{"compound": "Pd₃Ni", "space_group": "#15", "method": "DFT-r2SCAN", "lattice constant a [Å]": 9.402, "lattice constant b [Å]": 5.429, "lattice constant c [Å]": 4.740, "density [g/cm³]": 11.08, "mean distance to the nearest neighbour [Å]": 2.643, "β of the conventional cell [°]": 110.5}
{"compound": "Fe₃Co₃PtNi₅", "space_group": "#6", "system": "-1.2% [001] uniaxial strain", "method": "DFT-PBEsol", "lattice constant a [Å]": 5.001, "lattice constant b [Å]": 3.538, "lattice constant c [Å]": 7.797, "density [g/cm³]": 10.49, "mean distance to the nearest neighbour [Å]": 2.422, "shortest distance from Co to its first shell of neighbours [Å]": 2.387}
{"compound": "MnPt₅Ni₆", "space_group": "#123", "system": "+1% (001) biaxial strain", "method": "DFT-r2SCAN", "lattice constant a [Å]": 2.744, "lattice constant c [Å]": 20.81, "density [g/cm³]": 14.65, "mean distance to the nearest neighbour [Å]": 2.588, "shortest distance from Pt to its first shell of neighbours [Å]": 2.604, "longest distance from Pt to its first shell of neighbours [Å]": 2.744}
{"compound": "Pt₂Pd₂GeSi₃", "space_group": "#6", "system": "-1% (001) biaxial strain", "method": "DFT-PBE", "lattice constant a [Å]": 5.636, "lattice constant b [Å]": 3.552, "lattice constant c [Å]": 6.191, "density [g/cm³]": 10.18, "mean distance to the nearest neighbour [Å]": 2.447, "shortest distance from Si to its first shell of neighbours [Å]": 2.408}
{"compound": "GaAl₂N₂P", "space_group": "#4", "system": "+2% [100] uniaxial strain", "method": "DFT-PBE", "lattice constant a [Å]": 5.973, "lattice constant b [Å]": 5.452, "lattice constant c [Å]": 5.863, "density [g/cm³]": 3.673, "mean distance to the nearest neighbour [Å]": 2.013, "shortest distance from P to its first shell of neighbours [Å]": 2.351}
{"compound": "KCuZrS₃", "space_group": "#63", "system": "+1% (100) biaxial strain", "method": "DFT-PBE", "lattice constant a [Å]": 3.755, "lattice constant b [Å]": 14.49, "lattice constant c [Å]": 9.924, "density [g/cm³]": 3.568, "mean distance to the nearest neighbour [Å]": 2.512, "shortest distance from S to its first shell of neighbours [Å]": 2.300, "experiment": "KCuZrS3 (Cmcm): a = 3.73, b = 13.915, c = 9.754 Å (single crystal, 113 K, single-crystal X-ray diffraction, on the paper's own axes)"}
{"compound": "Ba₂MnMoO₆", "space_group": "#225", "system": "at 4 GPa", "method": "DFT-PBE", "lattice constant a [Å]": 8.088, "density [g/cm³]": 6.548, "mean distance to the nearest neighbour [Å]": 2.148, "mean distance from the Mn site to its 6 nearest neighbours [Å]": 2.091, "experiment": "Ba2MnMoO6 (Fm-3m) at ambient pressure: a = 8.163 Å (1.5 K, high-resolution neutron powder diffraction)"}
{"compound": "FeCoO₂", "space_group": "#123", "system": "-1.5% (001) biaxial strain", "method": "DFT-PBEsol", "remark": "not the ground state", "lattice constant a [Å]": 2.945, "lattice constant c [Å]": 4.261, "density [g/cm³]": 6.597, "mean distance to the nearest neighbour [Å]": 2.082, "shortest distance from Fe to its first shell of neighbours [Å]": 2.082, "longest distance from Fe to its first shell of neighbours [Å]": 2.130}
{"compound": "Li₂PbTiSe₄", "space_group": "#25", "method": "DFT-PBEsol", "lattice constant a [Å]": 3.794, "lattice constant b [Å]": 5.277, "lattice constant c [Å]": 8.724, "density [g/cm³]": 5.560, "mean distance to the nearest neighbour [Å]": 2.630}
{"compound": "Pt₄In₅Ga₃", "space_group": "#215", "method": "DFT-r2SCAN", "lattice constant a [Å]": 6.245, "density [g/cm³]": 10.66, "mean distance to the nearest neighbour [Å]": 2.684}
{"compound": "tetragonal lead titanate", "method": "DFT-PBE", "lattice constant a [Å]": 3.837, "lattice constant c [Å]": 4.766, "density [g/cm³]": 7.171, "mean distance to the nearest neighbour [Å]": 1.990, "shortest distance from O to its first shell of neighbours [Å]": 1.743, "longest distance from O to its first shell of neighbours [Å]": 1.989, "experiment": "a = 3.897, c = 4.144 Å (tetragonal), density 7.9 g/cm³ (single crystal)"}
{"compound": "EuMoC₄", "space_group": "#55", "method": "PBE+U", "lattice constant a [Å]": 7.864, "lattice constant b [Å]": 11.95, "lattice constant c [Å]": 3.108}
{"compound": "TaNbO₅", "space_group": "#25", "system": "+0.5% [001] uniaxial strain", "method": "DFT-PBE", "lattice constant a [Å]": 3.857, "lattice constant b [Å]": 7.433, "lattice constant c [Å]": 6.252, "density [g/cm³]": 6.555, "mean distance to the nearest neighbour [Å]": 1.940, "shortest distance from O to its first shell of neighbours [Å]": 1.907}
{"compound": "monoclinic strontium zinc tungstate", "system": "-1.5% [010] uniaxial strain", "method": "DFT-PBEsol", "lattice constant a [Å]": 5.631, "lattice constant b [Å]": 5.522, "lattice constant c [Å]": 9.743, "density [g/cm³]": 6.985, "mean distance to the nearest neighbour [Å]": 2.055, "shortest distance from W to its first shell of neighbours [Å]": 1.922, "experiment": "Sr2ZnWO6 (P21/c): a = 5.63, b = 5.606 Å (powder X-ray diffraction, on the paper's own axes)"}
{"compound": "LuNi₅", "space_group": "#191", "method": "DFT-PBEsol", "lattice constant a [Å]": 4.760, "lattice constant c [Å]": 3.898, "density [g/cm³]": 10.17, "mean distance to the nearest neighbour [Å]": 2.443, "shortest distance from Ni to its first shell of neighbours [Å]": 2.380, "longest distance from Ni to its first shell of neighbours [Å]": 2.385, "experiment": "a = 4.834, c = 3.969 Å (diffraction)"}
{"compound": "SnSi₄Ge₅", "space_group": "#8", "system": "-2% [001] uniaxial strain", "method": "DFT-r2SCAN", "lattice constant a [Å]": 13.21, "lattice constant b [Å]": 4.011, "lattice constant c [Å]": 9.595, "density [g/cm³]": 4.430, "mean distance to the nearest neighbour [Å]": 2.398, "shortest distance from Si to its first shell of neighbours [Å]": 2.361}